First-principles data

We ran r2SCAN+U on CoO [P42/mnm, No. 136] and found that its largest local moment is 2.45 μ_B, its μ_0M_s is 0.00 T and its FM stabilisation energy against the most favourable competing order is -52.4 meV per magnetic atom. As measured, CoO (NaCl type) has an ordered moment of 3.8 μB (for Co, low temperature, type 2 structure, moment 11.5 deg from [001], neutron diffraction).

When KLiCdTe2 [I-4m2] is calculated with HSE06, the calculated direct band gap is 2.23 eV.

We ran PBE on TlCrCl3 [Cmcm, No. 63] and found that its largest local moment is 3.25 μ_B, its μ_0M_s is 0.00 T and its FM stabilisation energy against the most favourable competing order is -102 meV per magnetic atom.

We ran r2SCAN on L21 Fe2TaGa (no spin) and found that its modulus of elasticity in shear is 149 GPa and its elastic modulus is 370 GPa.

We ran r2SCAN on CmTlPb2Po4 [I4/mmm, No. 139] and found that its formation energy is -0.61 eV per atom.

We ran r2SCAN on HfAg2Cd [Fm-3m] and found that its mass per unit volume is 11.30 g/cm^3, its signed distance to the hull of all other phases (positive above) is 78 meV/atom, its crystal binding energy relative to isolated atoms is 3.30 eV per atom and its electronic DOS g(EF) is 0.38 per eV per atom.

We ran r2SCAN on Ni10H [P4/m, No. 83] and found that its magnetic moment is 0.63 μB/atom.

We ran r2SCAN on alpha-BaZr(PO4)2 [C2/m, No. 12] and found that its mass per unit volume is 3.85 g/cm^3, its signed distance to the hull of all other phases (positive above) is -13 meV/atom and its crystal binding energy relative to isolated atoms is 6.18 eV per atom.

When K4IrO4 [C2/m, No. 12] is calculated with r2SCAN, the mass per unit volume is 4.02 g/cm^3 and the crystal binding energy relative to isolated atoms is 3.83 eV per atom.

When (H3O)H2SO4(HSO4)·H2O [P1] (no spin) is calculated with r2SCAN, the atomic volume is 10.8 Å³ per atom. In experiments on H4SO5 (P21/c), the volume is 9.63 Å³/atom (160 K, diffraction).

We ran r2SCAN+U on Cs2NiPdF8 [P4/mmm] and found that its largest local moment is 1.61 μ_B, its μ_0M_s is 0.00 T and its FM stabilisation energy against the most favourable competing order is -34.9 meV per magnetic atom.

When CsRbPd [Pnma, No. 62] is calculated with HSE06, the calculated Eg is 1.09 eV.

When Mn2Cu3Al [P63/mmc] (double counting: fixed, kelvin: 600) is calculated with PBEsol+DMFT at 600 K with a fixed double counting, the proportion of states on the magnetic ions at the poorer edge of the DMFT band gap, defined as 0 if the gap is absent or set by a broad band is 0.0 %.

We ran r2SCAN+U+rVV10 on Be2MnF6 [C2/c, No. 15] and found that its mass per unit volume is 2.97 g/cm^3 and its signed distance to the hull of all other phases (positive above) is 25 meV/atom.

When KNi2Se2 [I4/mmm, No. 139] (compare: mixture) is calculated with RPBE, the Eg (RPBE) is 0.00 eV. Experimentally, it has a band gap of 0 eV (a metal, no gap).

When SrSeO4 [Cmcm, No. 63] is calculated with r2SCAN, the atomic volume is 15.8 Å³ per atom. Experimentally, SrSeO4 (P21/c) has a volume of 14.52 Å³/atom (diffraction).

When KCrP2S7 [C2, No. 5] is calculated with r2SCAN, the atomic volume is 24.0 Å³ per atom. Experimentally, KCrP2S7 (C2) has a volume of 23.16 Å³/atom (diffraction).

When Fe2CuBe3 [P63/mmc, No. 194] is calculated with PBE, the magnetic moment is 0.68 μB/atom.

When K2CuF4 [Cmce] is calculated with PBEsol, the frontier d-band width is 0.54 eV, the maximum hopping amplitude t_max of the frontier d bands is 0.075 eV, the dimensionality of the strong-hopping network is 1 and the energy spread of the frontier d-orbital levels is 0.00 eV.

When BiB2O3F3 [P1] is calculated with HSE06, the calculated Eg is 7.18 eV.

When Ti3Co5B2 [P4/mbm] (no spin) is calculated with r2SCAN, the mass per unit volume is 7.19 g/cm^3, the crystal binding energy relative to isolated atoms is 5.48 eV per atom and the electronic DOS g(EF) is 0.452 per eV per atom.

When Mo2H [P-3m1, No. 164] is calculated with r2SCAN, the atomic volume is 11.2 Å³ per atom.

We ran r2SCAN+U+rVV10 on RbFeCl4 [Cmcm] and found that its calculated direct band gap is 1.93 eV.

We ran PBE on CrClF [Pmmn, No. 59] and found that its atomic volume is 23.3 Å³ per atom.